DFT results

Formula; Symmetry; System; expt.; Theory; Remark; Result
γ-Si3N4; Fd-3m; -; -; MS2; -; energy relative to the P63/m phase 117.6 meV per atom
brownmillerite barium indate; -; +2% uniaxial strain parallel to [100]; -; PET-OMat-S (machine-learned potential); -; "strain energy per atom 1.695 meV per atom; longitudinal stress in uniaxial tension (+) or compression (−) 1.548 GPa"
Pb3Si3N8; R3; -; -; DFT (PBE); doubtful: it includes the strain energy of another functional's geometry; enthalpy of formation 0.28 eV per atom
MoRu; P-6m2; under biaxial strain of -3.6% in the (0001) plane, other dimensions fixed; -; rev-vdW-DF2; -; "average DOS within approximately ±0.2 eV of the Fermi level 0.764 states/eV per atom; average band velocity magnitude at EF 6.091 10⁵ m/s"
wurtzite cadmium selenide; -; -2% uniaxial strain parallel to [0001]; -; bond-order (force field); -; "strain energy per atom 2.226 meV per atom; longitudinal stress in uniaxial tension (+) or compression (−) -1.357 GPa"
Co3Ni4Cu; P3m1; under biaxial strain of -1% in the (10-10) plane; -; EAM (force field); -; "strain energy per atom 1.960 meV per atom; mean in-plane stress σ∥ (positive = tensile) -2.861 GPa"
Si4CGe3; Amm2; under uniaxial strain of +1% in the [010] direction, other dimensions fixed; -; DFT (PBEsol); -; "average DOS within approximately ±0.2 eV of the Fermi level 0.127 states/eV per atom; strain energy per atom 1.098 meV per atom; longitudinal stress in uniaxial tension (+) or compression (−) 1.890 GPa"
β-lithium nitride; P63/mmc; -; -; vdW-DF2; -; wavenumber of the lowest-lying optical phonon at the Brillouin zone centre (negative if imaginary) 230.0 cm^-1
LiI; Fm-3m; -; LiI (Fm-3m): highest zone-centre phonon = 144 cm⁻¹ (film, far-infrared transmission); DFT (PBE); without LO-TO splitting; maximum zone-center phonon frequency (no LO-TO splitting) 117 cm^-1
ordered MnP0.5As0.5; Pmc21; under biaxial strain of +0.75% in the (001) plane; -; DFT (PBE); -; net magnetization 0.78 μB per atom
tantalum diselenide (TaSe2); -; 2D sheet, uniaxial ε = +3% along the shortest lattice translation; -; DFT (PBEsol); -; "average DOS within approximately ±0.2 eV of the Fermi level 0.775 states/eV per atom; strain energy per atom 7.765 meV per atom; σ2D (uniaxial, tensile positive) 2.423 N/m"
germanium carbide (GeC); -; 2D sheet, uniaxial ε = +1.6% along the shortest lattice translation; -; revPBE+D3(BJ); -; ionization energy 4.74 eV
L10 MnGa; P4/mmm; -; -; DFT (r2SCAN); -; net magnetization 1.42 μB per atom
ordered In0.75Ga0.25S; -; 2D sheet, biaxial in-plane strain ε = -1%; -; PBE+D3; -; me* 0.28 m0
cubic SrRuO3; Pm-3m; -; SrRuO3 (orthorhombic perovskite, Pnma): density = 6518 kg/m³; DFT (PBEsol); -; "lattice parameter a 3.910 Å; mass per unit volume 6.572 g/cm3; average nearest-neighbor distance 2.117 Å; minimum first-shell distance around O 1.955 Å; maximum distance from O to its first-shell neighbors 1.955 Å"
ordered GeHf0.5Zr0.5O3; P4mm; -; -; DFT (r2SCAN); -; me* 0.52 m0
tungsten (W); Im-3m; -; shear modulus = 160 GPa (bcc, polycrystal), Young's modulus = 390 GPa, C11 = 501 GPa (cubic, single crystal, 293 K), C12 = 199 GPa (single crystal, 298 K); DFT (PBE); -; "average DOS within approximately ±0.2 eV of the Fermi level 0.448 states/eV per atom; average band velocity magnitude at EF 8.134 10⁵ m/s; G_Hill 152.4 GPa; isotropic Young's modulus in the Voigt–Reuss–Hill (VRH) scheme 392.3 GPa; elastic stiffness constant C11 521.6 GPa; elastic stiffness constant C12 200.3 GPa"
Al4NPAs2; R3m; under 6 GPa; -; GFN1-xTB (tight binding); -; volume 18.0 A^3/atom
PbSnSe2Te; -; 2D sheet; -; rev-vdW-DF2; doubtful; WF 5.56 eV
PdNiSi; P3m1; -; -; LDA (VWN); -; average DOS within approximately ±0.2 eV of the Fermi level 0.490 states/eV per atom
MnCrGa2; Fm-3m; +2.25% shear strain between [110] and [001]; -; DFT (LDA); doubtful; average DOS within approximately ±0.2 eV of the Fermi level 0.734 states/eV per atom
ordered Si0.5Ge0.5; R3m; under biaxial strain of +1% in the (11-20) plane; Si0.5Ge0.5 (alloy, amorphous): optical gap = 1.45 eV (film, hydrogenated a-Si,Ge:H, about 50 at.% Ge, glow discharge, Tauc plot); hybrid DFT (HSE06); -; theoretical energy band gap 0.96 eV
Cs2PbSe3; C2/m; under 1.5 GPa; -; DFT (PBEsol); -; me* 0.60 m0
CrMoN2; Pmm2; -; -; DFT (LDA); -; volume 8.7 A^3/atom